Calculated properties

With DFT (PBEsol), we obtain for CuSiP2 in I-42d, No. 122 an E_form of -0.14 eV atom⁻¹.

Calculations on the barium hafnium zirconium phosphide Ba2HfZrP4 in P2/m, No. 10 with DFT (r2SCAN) yield an E_form of -1.34 eV atom⁻¹.

With PET-OMat-S (machine-learned potential), we obtain for intermetallic FeCo2Zn in Fm-3m, No. 225 an E_form of -0.06 eV atom⁻¹.

Calculations on strontium orthoplumbate in P21/m, No. 11 with r2SCAN+rVV10 yield an E_form of -2.11 eV atom⁻¹. As measured, Sr2PbO4 (Pbam) has a formation enthalpy of -1565 kJ/mol (powder, 298.15 K, isoperibol solution calorimetry in 6M HCl).